Calculated properties

GaN, +2.4% biaxial strain in the (11-20) plane
functional: GGA-PBE
average volume per atom: 12 Å^3/atom
experimental value: unstrained GaN (P63mc): volume 11.52 Å³/atom (diffraction)

AuAg₂PdIn (R3m), biaxially strained by -2.4% in the (0001) plane
functional: r²SCAN
average volume per atom: 18 Å^3/atom

Sn$_3$S$_2$Se (C2/c)
functional: GGA-PBEsol
average volume per atom: 24 Å^3/atom

HgCd$_3$Se$_4$ (R-3m)
functional: GGA-PBEsol
average volume per atom: 22 Å^3/atom

Co$_2$GdSi$_2$ (I4/mmm), +2.4% uniaxial strain along [001]
functional: GGA-PBE
average volume per atom: 15 Å^3/atom

rutile VO$_2$ (P4$_2$/mnm), +2.4% uniaxial strain along [001]
functional: SevenNet-0 (machine-learned potential)
average volume per atom: 10 Å^3/atom
experimental value: unstrained VO2 (P42/mnm): volume 9.77 Å³/atom (diffraction)

Zr2Nb4C3N3 (P3m1), +2.4% biaxial strain in the (10-10) plane
functional: SevenNet-0 (machine-learned potential)
average volume per atom: 12 Å^3/atom

BiSbTe$_4$ (C2/m)
functional: SevenNet-0 (machine-learned potential)
remark: doubtful: it relaxed to a cell whose proportions differ from the given one's by over 8%
average volume per atom: 35 Å^3/atom

In2SeS (R3m)
functional: PBE+D3(BJ)
average volume per atom: 28 Å^3/atom

NiCdCl$_4$ (I-4)
functional: GGA-PBEsol
average volume per atom: 26 Å^3/atom

bcc Ta
functional: GGA-PBE
average volume per atom: 18 Å^3/atom
experimental value: volume 18.06 Å³/atom (diffraction)

PdTi (R-3m)
functional: GGA-PBE
average volume per atom: 16 Å^3/atom
experimental value: PdTi (Pm-3m): volume 16.08 Å³/atom (diffraction)